PBE gives ZnTe (P6_3/mmc) a mean atomic volume of 24.2 Å³ per atom. In the lab, ZnTe (F-43m) shows a volume of 28.22 Å³/atom (diffraction).

MACE-MPA-0 (machine-learned potential) gives WVTiGe6 (P2) (uniaxially strained by +2.4% along [010]) a mean atomic volume of 15.5 Å³ per atom.

LAK gives NbTiO4 (I-4m2) an electronic DOS in a window of about ±0.2 eV centered on the Fermi energy of 0.415 states/eV per atom, a degree of spin polarisation around E_F of 81.01 % and a maximum atom-resolved spin moment of 0.520 Bohr magnetons.

PW91 gives InBSb2 (R3m) (under an applied pressure of 3 GPa) an electronic DOS in a window of about ±0.2 eV centered on the Fermi energy of 0.201 states/eV per atom and an average electron speed at the Fermi level of 4.442 10⁵ m/s.

PET-OMat-S (machine-learned potential) gives Zn2FeCr (P4/mmm) (remark: not the ground state; without LO-TO splitting) a maximum zone-center phonon frequency (no LO-TO splitting) of 241 cm^-1.

PET-OMAD-S+D3(BJ) (machine-learned potential) predicts that beta-CuCl has a mean atomic volume of 17.8 Å³ per atom. Measurements on CuCl (P63mc) find a volume of 21.25 Å³/atom (diffraction).

PBE predicts that Sb4N5 (I4/m) has a mean atomic volume of 15.4 Å³ per atom.

PBE+D4 predicts that CdI2-type MgI2 (P-3m1) has a frequency of the lowest Γ-point optical mode (negative values denote imaginary frequencies) of 66.44 cm^-1, a ⟨ε_∞⟩ of 4.340, a long-wavelength refractive index n_∞ averaged over polarisation directions of 2.083 and a Δn (n_e − n_o) of -0.119.